First-principles data

According to HSEsol, a Fe-for-Ir substitution in rhombohedral AuIrSn2Zr2 in R3m (substituted fraction x = 1/4) has a theoretical width of the largest electronic gap close to EF of 0.476 eV, a theoretical occupied-unoccupied gap of 0.000 eV, a net spin magnetic moment per cell of 1 μ_B and a largest single-site spin moment (m_max) of 2.070 μ_B.

According to DFT (PBEsol), a Ge-for-Al substitution in trigonal AlAsGa2P2 in P3m1 (substituted fraction x = 1/4) has a theoretical width of the largest electronic gap close to EF of 0.714 eV and a theoretical occupied-unoccupied gap of 0.000 eV.

At the HSE06@PBE level, a neutral C-on-Si antisite in 2H-SiC in P63mc (under -0.75% of biaxial strain in the (0001) plane, 36-atom cell) shows a theoretical width of the largest electronic gap close to EF of 3.087 eV and a theoretical occupied-unoccupied gap of 3.087 eV. As measured, undoped SiC (2H, P63mc) has a band gap of 3.2 eV.

According to DFT (PBEsol), trigonal MgO2Zn in P3m1 has a theoretical width of the largest electronic gap close to EF of 1.543 eV and a theoretical occupied-unoccupied gap of 1.543 eV. As measured, Mg0.5Zn0.5O (alloy) has a band gap of 4.5 eV (film).

According to HSE06@PBE, a neutral O vacancy (site 5 of 10) in kyanite (Al2SiO5) in P-1 (32-atom cell) has a theoretical width of the largest electronic gap close to EF of 4.535 eV and a theoretical occupied-unoccupied gap of 4.535 eV. When undoped Al2SiO5 (kyanite, P-1) is measured, the band gap is 9.4 eV (300 K, normal-incidence specular reflectance).

According to DFT (PBEsol), a neutral missing O atom (site 1 of 2) in orthorhombic AlLaO3 in Imma (40-atom supercell) has a theoretical width of the largest electronic gap close to EF of 2.197 eV and a theoretical occupied-unoccupied gap of 1.232 eV. As measured, undoped AlLaO3 (perovskite, R-3c) has a band gap of 5.6 eV.

At the HSE06@PBE level, monoclinic Cl4Zr in P2/c shows a theoretical width of the largest electronic gap close to EF of 5.179 eV and a theoretical occupied-unoccupied gap of 5.179 eV.

At the r²SCAN+rVV10 level, 3R-MoTe2 shows a theoretical width of the largest electronic gap close to EF of 0.914 eV and a theoretical occupied-unoccupied gap of 0.914 eV. Experiment gives MoTe2 (P63/mmc) a band gap of 1.04 eV (unstrained, layered flake in photodetector).

At the DFT (PBEsol) level, a Ce-for-Y substitution in cubic AgCl6Cs2Y in Fm-3m (substituted fraction x = 1/4) (remark: doubtful) shows a theoretical width of the largest electronic gap close to EF of 2.299 eV and a theoretical occupied-unoccupied gap of 0.320 eV.

According to BLYP, a neutral missing Sc atom (site 1 of 2) in monoclinic N5Sc4Y in C2/m (30-atom supercell) (remark: doubtful: the moment doesn't fit the electron count, so bands are partly filled on this k-mesh) has a theoretical width of the largest electronic gap close to EF of 0.577 eV and a theoretical occupied-unoccupied gap of 0.000 eV.

According to PBE+D3(BJ), a neutral missing F atom (5-fold site) in Suzuki phase F8Li6Mg (30-atom supercell) has a theoretical width of the largest electronic gap close to EF of 5.414 eV and a theoretical occupied-unoccupied gap of 0.852 eV.

At the HSE06@PBE level, W3MoSe5Te3 in P3m1 shows a theoretical width of the largest electronic gap close to EF of 1.128 eV and a theoretical occupied-unoccupied gap of 1.128 eV.

At the HSEsol level, ZnSiO3 in Imm2 shows a theoretical width of the largest electronic gap close to EF of 4.371 eV and a theoretical occupied-unoccupied gap of 4.371 eV.

According to HSE06+D3(BJ), a neutral missing Al atom (site 3 of 5) in rhombohedral Al5AsP4 in R3m (30-atom supercell) (remark: doubtful: the moment doesn't fit the electron count, so bands are partly filled on this k-mesh) has a theoretical width of the largest electronic gap close to EF of 0.934 eV, a theoretical occupied-unoccupied gap of 0.000 eV, a net spin magnetic moment per cell of 2.5 μ_B and a largest single-site spin moment (m_max) of 0.314 μ_B.

At the HSE03 level, an As-for-S substitution in a sheet of GaS (+1.2% in-plane biaxial strain, 12.5% As doping) shows a theoretical width of the largest electronic gap close to EF of 1.780 eV, a theoretical occupied-unoccupied gap of 0.590 eV, a net spin magnetic moment per cell of 1 μ_B and a largest single-site spin moment (m_max) of 0.254 μ_B.

According to PW91, a neutral missing Ga atom (site 3 of 6) in monoclinic AlGa3N4 in Cm (32-atom supercell) has a theoretical width of the largest electronic gap close to EF of 0.948 eV and a theoretical occupied-unoccupied gap of 0.037 eV. Experiment gives Al0.25Ga0.75N (alloy, amorphous) an optical gap of 4.1 eV (film, from transmission cutoff near 300 nm, UV-visible transmission).

According to HSE06 hybrid DFT, a neutral missing Sr atom in hexagonal GaN5Sr6 in P6_3/mcm (24-atom supercell) (remark: doubtful) has a theoretical width of the largest electronic gap close to EF of 0.817 eV.

According to r2SCAN meta-GGA, neutral interstitial O in orthorhombic AlNbO4 in Pbcn (48-atom supercell) has a theoretical width of the largest electronic gap close to EF of 3.019 eV and a theoretical occupied-unoccupied gap of 3.019 eV.

At the GFN1-xTB (tight binding) level, GeSi7 in P21/m shows a theoretical width of the largest electronic gap close to EF of 0.437 eV and a theoretical occupied-unoccupied gap of 0.437 eV.

At the HSE06@PBE level, a neutral Al-on-In antisite in InGaAl2O6 in R3 (40-atom cell) shows a theoretical width of the largest electronic gap close to EF of 4.691 eV and a theoretical occupied-unoccupied gap of 4.691 eV.

At the SCAN level, a Se-for-P substitution in tetragonal Al4AsP2Sb in P-42m (substituted fraction x = 1/8) shows a theoretical width of the largest electronic gap close to EF of 0.768 eV and a theoretical occupied-unoccupied gap of 0.000 eV.

According to HSE06@PBE, neutral antisite Sb on the Bi sublattice (next to 4 Se and 2 Te) in a sheet of Bi2InSbSe3Te3 (20-atom supercell) has a theoretical width of the largest electronic gap close to EF of 1.094 eV and a theoretical occupied-unoccupied gap of 1.094 eV.

At the r2SCAN meta-GGA level, monoclinic Mg3O5Zn2 in C2/m shows a theoretical width of the largest electronic gap close to EF of 3.059 eV and a theoretical occupied-unoccupied gap of 3.059 eV.

According to optB88-vdW, neutral interstitial H in 2H-MoSe2 in P6_3/mmc (24-atom supercell) has a theoretical width of the largest electronic gap close to EF of 0.562 eV and a theoretical occupied-unoccupied gap of 0.000 eV. In experiments on MoSe2 (P63/mmc), the band gap is 1.1 eV (n-type).

At the HSE06@PBE level, a neutral missing Al atom (site 1 of 2) in orthorhombic Al2GaN3 in Cmc2_1 (48-atom supercell) shows a theoretical width of the largest electronic gap close to EF of 2.484 eV, a theoretical occupied-unoccupied gap of 0.949 eV, a net spin magnetic moment per cell of 3 μ_B and a largest single-site spin moment (m_max) of 0.227 μ_B. As measured, Al2GaN3 (alloy, P63mc) has a band gap of 4.87 eV (film, optical transmittance and reflectance).

At the DFT-LDA level, Na6MgO4 in P63mc shows a theoretical width of the largest electronic gap close to EF of 1.899 eV and a theoretical occupied-unoccupied gap of 1.899 eV.

At the DFT (PBE) level, triclinic Ge5Si9 in P1 shows a theoretical width of the largest electronic gap close to EF of 0.542 eV and a theoretical occupied-unoccupied gap of 0.542 eV.

According to DFT (PBEsol), neutral antisite Ge on the Sn sublattice in orthorhombic GeO4Sn in Cmmm (24-atom supercell) has a theoretical width of the largest electronic gap close to EF of 0.657 eV and a theoretical occupied-unoccupied gap of 0.657 eV.

At the PW91 level, orthorhombic Al5As6Ga in Pmm2 shows a theoretical width of the largest electronic gap close to EF of 1.411 eV and a theoretical occupied-unoccupied gap of 1.411 eV.

According to DFT (PBE), cubic perovskite BaO3Zr has a theoretical width of the largest electronic gap close to EF of 3.211 eV and a theoretical occupied-unoccupied gap of 3.211 eV. Experiment gives it a band gap of 5.33 eV (cubic perovskite).

At the DFT (PBEsol) level, Mg substituting for Sb (site 1 of 3) in BiSb3Se6 in Cm (1 in 9) shows a theoretical width of the largest electronic gap close to EF of 0.279 eV and a theoretical occupied-unoccupied gap of 0.000 eV.

According to HSE06@PBE, a neutral missing F atom in matlockite (ClFPb) in P4/nmm (24-atom supercell) has a theoretical width of the largest electronic gap close to EF of 3.106 eV, a theoretical occupied-unoccupied gap of 0.683 eV, a net spin magnetic moment per cell of 1 μ_B and a largest single-site spin moment (m_max) of 0.070 μ_B. In experiments on undoped ClFPb (P4/nmm), the optical gap is 4.59 eV (single crystal, transmission edge).